| compound | symmetry | functional | average volume per atom [Å³/atom] | lab value |
|---|---|---|---|---|
| Ga4TaZr | Pmma | r2SCAN meta-GGA | 16.8 | - |
| Hf15PdO32 | P1 | r2SCAN meta-GGA | 11.5 | - |
| AlCu3Ho3Si2 | Cmc2_1 | r2SCAN meta-GGA | 18.4 | - |
| CaLi2SiO4 | I-42m | r2SCAN meta-GGA | 10.2 | volume 10.33 Å³/atom (diffraction) |
| IrCo3Ge3Sb6Se3 | R-3 | r2SCAN+rVV10 | 21.2 | - |
| Sc4Cs2O7 | C2/m | r2SCAN+rVV10 | 15.1 | - |
| Ba3Si4S | I4/mcm | r2SCAN meta-GGA | 29.6 | - |
| Zr6RbO12 | R-3 | DFT (PBEsol) | 14.7 | - |